Computed values

Calculations on V3Mo [Cmcm] with PBEsol+DMFT yield a calculated band gap of 0.00 eV.

With HISS, we obtain for orthorhombic ordered Sn0.125Si0.875 [Amm2] (on the lattice of GeSi7) a calculated band gap of 0.79 eV.

With HSEsol, we obtain for WHfTaC3 [Imm2] a calculated band gap of 0.00 eV.

With vdW-DF3-opt1, we obtain for monoclinic ordered Mg0.25Zn0.75Se [Pm] a calculated band gap of 1.50 eV.

Calculations on orthorhombic ordered Mg0.75Zn0.25O [Cmmm] (+1% biaxial strain in the (001) plane) with DFT-HSE06 yield a calculated band gap of 5.13 eV.

With DFT (LDA), we obtain for L12 SnPt3 [Pm-3m] a calculated band gap of 0.00 eV.

With GW (G₀W₀@PBEsol), we obtain for wolframite-type ScNbO4 [P2/c] a calculated band gap of 5.27 eV. In the lab, it shows a band gap of 4.8 eV (monoclinic wolframite-type, powder, UV-vis diffuse reflectance).

With r²SCAN0, we obtain for orthorhombic Cd4 Mg1 S2 Se3 [Imm2] (+3% biaxial strain in the (001) plane, other dimensions held) (remark: doubtful: the k-mesh, or the interpolation on it, may be too coarse) a calculated band gap of 2.71 eV.

Calculations on monoclinic Al1 Cs1 Ga1 Rb1 S4 [C2] with DFT-HSE06 yield a calculated band gap of 4.25 eV.

With r²SCAN+SOC, we obtain for corundum-type Mn2O3 [R-3c] a calculated band gap of 0.00 eV. When Mn2O3 (ζ, perovskite, P-1) is measured, the band gap is 0.45 eV (direct).

Calculations on Sc2InGaN4 [P4mm] with GW (G₀W₀@r²SCAN) yield a calculated band gap of 1.52 eV.

With optB86b-vdW, we obtain for orthorhombic Ge1 Lu3 Se2 [Immm] a calculated band gap of 0.00 eV.

With DFT-PBEsol, we obtain for rhombohedral Ba2 Cu1 Ir1 [R3m] (at 0.5 GPa) a calculated band gap of 0.00 eV.

With rVV10, we obtain for trigonal Te2 V1 [P-3m1] (+2.4% shear strain between [1-100] and [0001]) a calculated band gap of 0.00 eV.

With evGW0@r²SCAN, we obtain for HgGa2S2Se2 [C2] (at 2 GPa) a calculated band gap of 2.53 eV.

With DFT-HSE06, we obtain for monoclinic Cs2 H2 S1 Se1 [Pm] a calculated band gap of 3.93 eV.